DFT results

SevenNet-0 (machine-learned potential) gives hexagonal MgZr4SiC2 (space group P-6m2, no. 187) a volume of 18 Å³ per atom.
PET-OMat-S+D3(BJ) (machine-learned potential) predicts that orthorhombic Zn3SSe2 (space group Cmc21, no. 36) has a volume of 22 Å³ per atom.
rVV10 predicts that monoclinic ZrTiSnS6 (zirconium titanium tin sulfide) (space group Cm, no. 8) has a volume of 22 Å³ per atom.
As measured, unstrained WS2 (P63/mmc) has a volume of 17.68 Å³/atom (diffraction). DFT (LDA) gives tungstenite (tungsten disulfide) (space group P63/mmc, no. 194) (uniaxial strain ∥ [11-20]: +1.5%) a volume of 17 Å³ per atom.
DFT-r2SCAN gives cubic PdCu4Sb (palladium copper antimonide) (space group F-43m, no. 216) (at 12 GPa) a volume of 13 Å³ per atom.
TM gives Pd2ZnAl (space group Fm-3m) a volume of 14 Å³ per atom.
vdW-DF-C09 gives orthorhombic ordered SrZn2In0.5Ga0.5Ge (space group Amm2, no. 38) a volume of 21 Å³ per atom.
r2SCAN+D3(BJ)-ATM predicts that C14 Be2V (space group P63/mmc) has a volume of 10 Å³ per atom.
DFT-HSE06 predicts that triclinic ordered Mg0.5Cd0.5Se0.5S0.5 (space group P1, no. 1) has a volume of 25 Å³ per atom.
DFT-HSE06 predicts that monoclinic ZnSnSeTe (space group Pm, no. 6) has a volume of 31 Å³ per atom.
DFT-r2SCAN predicts that TaSi5Mo2Ru4 (space group I4/mmm) has a volume of 13 Å³ per atom.
mBEEF predicts that Au3Ag (space group Fmmm) has a volume of 17 Å³ per atom.
DFT-r2SCAN gives hexagonal intermetallic ZrIrAl (space group P63/mmc, no. 194) a volume of 17 Å³ per atom.
HSEsol gives CoV (space group Pm-3m) a volume of 12 Å³ per atom.
Measurements on AuCu (P4/mmm) find a volume of 14.39 Å³/atom (diffraction). CHGNet 0.3.0 (machine-learned potential) gives AuCu (space group P-6m2) a volume of 15 Å³ per atom.
DFT-r2SCAN gives orthorhombic intermetallic Mo2RhCu (space group Pmmm, no. 47) a volume of 14 Å³ per atom.